Calculated properties

Task: estimate the SevenNet-l3i5+D3(BJ) (machine-learned potential) result for Sn4S7Se (space group Pm).
Answer: mean atomic volume 23.4 Å3/atom

Q: What does DFT (PBE) give for hexagonal close-packed niobium?
A: The mean atomic volume is 18.6 Å3/atom.
In experiments on Nb (Im-3m), the volume is 18.56 Å³/atom (diffraction).

Q: What does PET-MAD-S 1.6 (machine-learned potential) give for InBPAs (space group R3m)?
A: The mean atomic volume is 18.8 Å3/atom.

Q: What does DFT (PBEsol) give for TiSi2O6 (space group C2) (+0.8% uniaxial strain along [010])?
A: The mean atomic volume is 14.9 Å3/atom.

Task: estimate the PW91 result for PbSi3Ge4 (space group #115).
Answer: mean atomic volume 24.6 Å3/atom

Q: What does DFT (PBE) give for Sc3Mn2Si3 (space group #63)?
A: The mean atomic volume is 16.4 Å3/atom.

Task: estimate the DFT (PBE) result for Pd4Pt2Si3 (space group #38).
Answer: mean atomic volume 14.7 Å3/atom

Task: estimate the DFT (PBE) result for LuSc2AlN4 (space group #119).
Answer: mean atomic volume 11.5 Å3/atom